{"compound": "Pb4C3Ge", "space_group": "Amm2", "system": "-1% biaxial strain in the (010) plane", "method": "PET-MAD-S 1.6 (machine-learned potential)", "E(ε) − E(0) [meV per atom]": 1.657, "mean in-plane stress σ∥ (positive = tensile) [GPa]": -1.232}
{"compound": "tetragonal CdHgBr2I2", "space_group": "P-4m2, #115", "system": "ε_biax = +3% in the (001) plane", "method": "PBE+D3(BJ)", "minimum optical phonon frequency ω_min at the Γ point (imaginary modes negative) [cm⁻¹]": 16.25}
{"compound": "monoclinic HfTi2VO8", "space_group": "Pm, #6", "system": "uniaxially strained by +2.4% along [100]", "method": "BLYP", "maximum site-projected spin moment [μ_B]": 0.982}
{"compound": "tetragonal SiGe", "space_group": "I-4m2, #119", "method": "DFT-PBEsol", "minimum optical phonon frequency ω_min at the Γ point (imaginary modes negative) [cm⁻¹]": 104.5}
{"compound": "BiSbSeTe2", "system": "sheet, +1.5% uniaxial strain in its plane, at right angles to a shortest lattice vector", "method": "DFT (r2SCAN)", "unit cell dimension a [angstrom]": 4.247, "unit cell dimension b [angstrom]": 7.510, "average nearest-neighbor distance [angstrom]": 3.009, "z_max − z_min of the atomic positions [angstrom]": 7.139, "minimum first-shell distance around Sb [angstrom]": 2.969, "maximum distance from Sb to its first-shell neighbors [angstrom]": 3.097}
{"compound": "tetragonal InScN2", "space_group": "P-4m2, #115", "system": "in the unit cell of InGaN2", "method": "DFT-PBE", "average nearest-neighbor distance [angstrom]": 2.060, "⟨dNN⟩ (Sc site, 4-fold coordination) [angstrom]": 2.042}
{"compound": "In2AlGaS6", "space_group": "P-6m2", "method": "HSE06@PBE", "calculated direct band gap [eV]": 1.313}
{"compound": "Sc2InAlO6", "space_group": "R3", "system": "+2% biaxial strain in the (0001) plane", "method": "hybrid DFT (HSE06)", "calculated direct band gap [eV]": 5.224}
{"compound": "monoclinic AuAg", "space_group": "Pm, #6", "system": "[010]–[001] shear strain: +2.25%", "method": "CHGNet 0.3.0 (machine-learned potential)", "E(ε) − E(0) [meV per atom]": 0.401, "shear stress [GPa]": 0.303}
{"compound": "monoclinic HfTa2V4N7", "space_group": "C2/m, #12", "method": "DFT-PBE", "average volume per atom [A^3/atom]": 10.0}
{"compound": "orthorhombic Ge3Si3N8", "space_group": "Imm2, #44", "system": "ε_biax = +3% in the (001) plane", "method": "DFT (r2SCAN)", "mean clamped-ion dielectric constant": 5.671, "directionally averaged long-wavelength refractive index": 2.381}
{"compound": "Sr2HfTiO6", "space_group": "P4/mbm", "method": "SevenNet-l3i5 (machine-learned potential)", "highest Gamma-point phonon wavenumber of the calculated cell [cm⁻¹]": 808.9, "energy per atom referenced to the I4/m atomic arrangement [meV per atom]": -3.368}
{"compound": "orthorhombic Ta2O5", "space_group": "Cmmm, #65", "system": "relaxed from Cmmm", "lab value": "Ta2O5 (phase not stated): static permittivity = 25 (298 K, approximate)", "method": "DFT (r2SCAN)", "static εr": 286.7}
{"compound": "WTaTe4", "system": "sheet", "method": "DFT-PBEsol", "density of states N(E) averaged over approximately EF ± 0.2 eV [states/eV per atom]": 0.298}
{"compound": "Ba2ZrTiO6", "space_group": "P4/mmm", "system": "-1.5% uniaxial strain along [001]", "lab value": "unstrained Ba2ZrTiO6 (alloy, Pm-3m): band gap = 3.3 eV (diffuse reflectance)", "method": "DFT-PBEsol", "calculated energy gap [eV]": 1.86}
{"compound": "triclinic GeCrO3", "space_group": "P-1, #2", "method": "PBE+U", "calculated E_CBM − E_VBM over the mesh k-points only (may exceed the true Eg, taken as 0 if below 0.1 eV) [eV]": 1.54}
{"compound": "tetragonal LiBiS2", "space_group": "P4/mmm, #123", "system": "ε_biax = +2.25% in the (001) plane", "method": "DFT-PBE", "E(ε) − E(0) [meV per atom]": 8.471, "mean in-plane stress σ∥ (positive = tensile) [GPa]": 2.695}
{"compound": "tetragonal NbRuCoAl", "space_group": "P4mm, #99", "system": "+2% uniaxial deformation along [001], cell otherwise fixed", "method": "SevenNet-0 (machine-learned potential)", "remark": "doubtful: it relaxed to a cell whose proportions differ from the given one's by over 8%", "minimum optical phonon frequency ω_min at the Γ point (imaginary modes negative) [cm⁻¹]": 82.60}
{"compound": "monoclinic HfZrO4", "space_group": "P2_1/m, #11", "system": "uniaxially strained by +0.5% along [100]", "method": "DFT (LDA)", "electron band mass [m_0]": 0.82}
{"compound": "orthorhombic RuVO4", "space_group": "Cmmm, #65", "system": "ε_biax = +1.5% in the (001) plane", "method": "PET-OMAD-S (machine-learned potential)", "E(ε) − E(0) [meV per atom]": 6.531, "mean in-plane stress σ∥ (positive = tensile) [GPa]": 6.802}
{"compound": "ZnCr2O4", "space_group": "Fd-3m", "system": "+2.4% biaxial strain in the (001) plane, other dimensions held", "method": "r²SCANh", "remark": "not the ground state", "maximum site-projected spin moment [μ_B]": 2.486}
{"compound": "trigonal InGa2Al3P6", "space_group": "P31m, #157", "method": "DFT-PBE", "remark": "doubtful", "electron band mass [m_0]": 0.16}
{"compound": "Ba2MnVO6", "space_group": "Pmm2", "method": "hybrid DFT (HSE06)", "maximum site-projected spin moment [μ_B]": 3.259}
{"compound": "spinel Mg2SiO4", "lab value": "formation enthalpy = -513.3 kcal/mol, or -3.18 eV/atom (spinel, 298 K)", "method": "PBE+D3", "remark": "doubtful: it includes the strain energy of another functional's geometry", "enthalpy of formation [eV/atom]": -2.85}